DFT results

HSEsol gives Ga4AlPAs4 (#160) (-1.5% isotropic strain within the (0001) plane) a calculated smallest valence-to-conduction band gap at the same k-point of 1.626 eV.
GAM predicts that cubic MgO2 has a calculated smallest valence-to-conduction band gap at the same k-point of 4.258 eV. In the lab, MgO2 (Pa-3) shows an optical gap of 4.41 eV (nanostructure, UV-Vis absorption).